| Crystal | Symmetry | System | Theory | Remark | Result | lab value |
|---|---|---|---|---|---|---|
| LaLuO3 | P3m1 | - | DFT (LDA) | - | electron effective mass 1.09 electron masses | - |
| ordered HgSe0.2Te0.8 | Imm2 | - | DFT-r2SCAN | - | density 7.704 g/cm³; mean distance to the nearest neighbour 2.776 Å; lattice constant a 4.604 Å; lattice constant b 23.00 Å; lattice constant c 6.484 Å; mean distance from the Hg site to its 4 nearest neighbours 2.816 Å | - |
| YPt2Ga2 | I4/mmm | -3% biaxial strain in the (110) plane | DFT-PBE | - | strain normal to the (110) plane 6.795 % | - |
| C14 TiZn2 | P63/mmc | -3% biaxial strain in the (0001) plane | DFT-PBEsol | doubtful | density of states within about 0.4 eV of the Fermi level 1.074 states/eV per atom | - |
| TaNO | C2/m | +2.25% uniaxial strain along [010] | DFT-PBE | - | theoretical band gap 2.15 eV | unstrained TaNO (C2/m): band gap 2.03 eV (powder, optical) |
| YTaO4 (yttrium tantalate) | Cmmm | - | DFT-r2SCAN | - | formation energy -3.45 eV per atom | YTaO4 (M' monoclinic, P2/c): formation enthalpy -2067 kJ/mol (powder, 298 K, oxide melt solution calorimetry with literature oxide enthalpies) |
| RuCoPdNi | Pmmm | -3% biaxial strain in the (001) plane | PET-OMat-S (machine-learned potential) | - | energy relative to the unstrained cell 23.12 meV/atom; mean in-plane stress, positive in tension -10.40 GPa | - |
| wurtzite aluminum arsenide | - | - | HSE06@PBE | - | theoretical smallest direct gap 2.395 eV | AlAs (F-43m): smallest direct gap 3.01 eV (300 K) |
| Mn4Ga6Al7Ge4 | F-43m | - | DFT-PBE | - | theoretical gap between filled and empty bands at the mesh's k-points, which can be wider than the band gap (0 if under 0.1 eV) 0.00 eV | - |
| ordered Cd0.25Zn0.75S | P3m1 | - | DFT-PBEsol | - | lowest optical phonon at the zone centre (negative if imaginary) 42.99 cm⁻¹ | - |
| ZrV5CN5 | P3m1 | +2% biaxial strain in the (0001) plane, other dimensions held | DFT-r2SCAN | doubtful | energy relative to the unstrained cell 15.85 meV/atom | - |
| MgZn3O4 | Pm | - | rigid-ion Morse (force field) | - | volume 11.7 Å³ per atom | - |